First-principles data

DFT-r2SCAN predicts that Hf3PbC [Cmcm] has a mean density of states in a window of roughly ±0.2 eV centred on EF of 0.415 states/eV per atom.
PET-OMat-S (machine-learned potential) gives TiTaNbAl5 [P4/mmm] a shear modulus (VRH average) of 62.30 GPa, a polycrystalline Young's modulus (Hill) of 160.1 GPa, a C11 of 169.9 GPa, a C12 of 114.6 GPa, a C13 of 92.47 GPa and a C33 of 177.1 GPa.
DFT-PBEsol predicts that intermetallic Cu₈Co [I4/mmm] (with the lattice vectors of Cu₈Al) (remark: without LO-TO splitting) has a highest Γ-point phonon frequency of 226 1/cm.
vdW-DF3-opt1 gives Ga₃AlNAs₃ [Pmm2] a mean density of states in a window of roughly ±0.2 eV centred on EF of 0.034 states/eV per atom.
DFT-r2SCAN predicts that K2Na2SiCN4 [Cm] has a highest Γ-point phonon frequency of the simulation cell of 1976 1/cm.
PBEsol+SOC predicts that intermetallic Co₂NiAl₃ [P4/mmm] has a mean density of states in a window of roughly ±0.4 eV centred on EF of 0.547 states/eV per atom.
MACE-MPA-0 (machine-learned potential) gives Sr3FeNb2O9 [P-3m1] an average volume per atom of 13.5 Å3/atom.
DFT-HSE06 predicts that BaCO₃ (barium carbonate) [R3m] ((0001) in-plane biaxial strain of +0.5%) has a computed band-gap energy of 6.33 eV.
rev-vdW-DF2 gives ordered Mg₀.₂Zn₀.₈Se₀.₆Te₀.₄ [R3m] ((0001) in-plane biaxial strain of +1%) a computed minimum vertical band gap of 0.506 eV.
DFT-PBEsol predicts that Au10InSn [C2/m] has a mean density of states in a window of roughly ±0.4 eV centred on EF of 0.307 states/eV per atom.
DFT-r2SCAN predicts that CsRbLiRhBr6 [P3m1] has a cell parameter a of 7.477 Å, a lattice parameter c of 6.434 Å, a crystallographic density Dx of 4.305 g/cm3, an average nearest-neighbor distance of 2.760 Å, a d_min(Li–first shell) of 2.688 Å and a distance from lithium to the furthest atom in its first coordination sphere of 2.698 Å.
optB88-vdW gives lithium zinc hydride (LiZnH₃) [R-3c] a polycrystalline transverse sound velocity of 2.390 km/s and a θD from elastic constants of 368.5 K.
DFT-PBEsol predicts that rubidium gold chloride (Rb₂AuCl) [Cmcm] has a computed minimum vertical band gap of 0.222 eV.
DFT-HSE06 predicts that GeSi₆C [R3m] (+0.8% uniaxial deformation along [1-100]) has a computed band-gap energy of 0.00 eV.
DFT-r2SCAN gives lithium scandium tin oxide (LiScSn₂O₆) [R3] (+2.4% uniaxial deformation along [0001]) a strain-induced change in total energy of 3.999 meV per atom and a σ_uniaxial (tensile > 0) of 4.700 GPa.
DFT-PBEsol gives intermetallic Mg₆ZnAl [Amm2] an electron-phonon coupling strength λ of 0.444 and an electron mean free path at 300 K of 10.99 nm.
DFT-PBEsol gives Al₆P₃AsSb₂ [P3m1] (+0.5% uniaxial deformation along [0001]) an average volume per atom of 23.7 Å3/atom.
DFT-r2SCAN predicts that Sr2AlNbO6 [I4/m] (+1.2% uniaxial strain along [110]) (remark: doubtful) has a computed minimum vertical band gap of 3.438 eV.
DFT-HSE06 gives Li₂PbGeSe₂S₂ [Fmm2] an average nearest-neighbor distance around S (CN = 3) of 2.399 Å.
DFT-PBEsol gives ordered BaTe₀.₂₅Se₀.₇₅ [R-3m] an average volume per atom of 36.7 Å3/atom.
DFT-r2SCAN gives α-dilithium oxide (shear strain of +2.25% between the [001] and [110] directions) a static relative permittivity of 7.0. In experiments on Li2O (Fm-3m), the static permittivity is 8.06 (by infrared reflectivity, on a single crystal).
DFT-r2SCAN gives ordered CdGe₀.₅Si₀.₅As₂ [I-4] (at 3 gigapascals) a minimum optical phonon frequency ω_min at the Γ point (imaginary modes negative) of 43.63 1/cm.
DFT-PBEsol predicts that beryllium zinc sulfide (BeZnS₂) [P-4m2] (at 1.5 gigapascals) has a relative volume change of -1.626 %.
DFT-PBEsol predicts that intermetallic CaPtAl₂ [R3m] (remark: without LO-TO splitting) has a highest Γ-point phonon frequency of 356 1/cm.
DFT (LDA) predicts that NaBC [P6₃/mmc] ((0001) in-plane biaxial strain of -1.5%) (remark: doubtful) has a static relative permittivity of 11.4.
DFT-r2SCAN gives TaNb3AsBi3 [Pmm2] (-2.4% uniaxial strain along [010]) a minimum optical phonon frequency ω_min at the Γ point (imaginary modes negative) of 40.67 1/cm.
DFT (LDA) gives BiCuSeO [P4/nmm] ((001) in-plane biaxial strain of -0.75%) a computed band-gap energy of 0.31 eV. When unstrained BiCuSeO (P4/nmm) is measured, the band gap is 0.82 eV (powder, infrared diffuse reflectance).
vdW-DF3-opt1 gives L12 Pd3Sn [Pm-3m] (+1% biaxial strain in the (110) plane) (remark: without LO-TO splitting) a highest Γ-point phonon frequency of 212 1/cm.
PET-OMAD-S (machine-learned potential) predicts that calcium lead fluoride (CaPbF₄) [P4/mmm] has a shear modulus (VRH average) of 29.31 GPa, a polycrystalline Young's modulus (Hill) of 78.00 GPa, a highest Γ-point phonon frequency of the simulation cell of 354.6 1/cm, a CaF₂–PbF₂ mixing energy (Fm-3m endmembers as reference) of 17.46 meV per atom, a Poisson's ratio (Hill) of 0.331 and a longitudinal acoustic velocity (polycrystalline average) of 4.429 km/s.
DFT (LDA) predicts that intermetallic VCuAl₂ [P4/mmm] has a formation enthalpy of -0.27 eV atom⁻¹.
DFT-PBEsol predicts that MgCdAl4O8 [F-43m] (remark: doubtful) has an average κL at 300 K of 12.20 W/mK and a direction-averaged lattice contribution to the thermal conductivity at 300 K with every element isotopically pure of 12.41 W/mK.
rSCAN predicts that Mo8CrW [P-1] has a mean density of states in a window of roughly ±0.4 eV centred on EF of 0.630 states/eV per atom.